[hybrid DFT (HSE06)] Al4CoTa2 [Cm, #8]: calculated band gap = 0.00 eV
[rev-vdW-DF2] Ga6S2Se2Te5 [C2/m, #12]: calculated band gap = 0.00 eV
[HSE06+D3] C10H4F2O2S [Pnma, #62], at 3 GPa: calculated band gap = 4.05 eV
[CAM-B3LYP] CuCs2BrCl6 [I4/mmm, #139], +3% shear strain between [001] and [100]: calculated band gap = 4.17 eV
[MVS] C28H32ZnO9 [C2]: calculated band gap = 3.18 eV
[hybrid DFT (HSE06)] Mn4YBaP4 [P4/mmm, #123], at 6 GPa: calculated band gap = 0.00 eV
[rVV10] C6H2Br4 [P21/c]: calculated band gap = 3.34 eV
[GW (G₀W₀@PBEsol)] B2PAs [R3m, #160], -1.2% biaxial strain in the (10-10) plane: calculated band gap = 1.58 eV
[DFT (PBEsol)] ε-FeSi [P213] (remark: doubtful: the gap is so narrow that the bands may be crossed or inverted): calculated band gap = 0.13 eV [experimental value: band gap = 0.06 eV (electrical transport)]
[r2SCANh] RhLiCs2F6 [Fm-3m, #225]: calculated band gap = 3.69 eV
[DSH] C4H5N3O5 [P-1, #2], -1.2% biaxial strain in the (001) plane: calculated band gap = 5.35 eV
[hybrid DFT (HSE06)] Mg6Hg2S7Se [P3m1, #156]: calculated band gap = 2.16 eV
[hybrid DFT (HSE06)] Ag3Mo4O12 [Im-3, #204]: calculated band gap = 0.00 eV
[DFT (r2SCAN)] Ni2AgIO6 [R3, #146], +2% biaxial strain in the (0001) plane, other dimensions held (remark: not the ground state): calculated band gap = 0.61 eV
[DSH+SOC] Zn3Hg2MgTe6 [Pmm2, #25], at 4 GPa: calculated band gap = 1.70 eV
[MS-PBEl] Pt2Mo [Immm, #71]: calculated band gap = 0.00 eV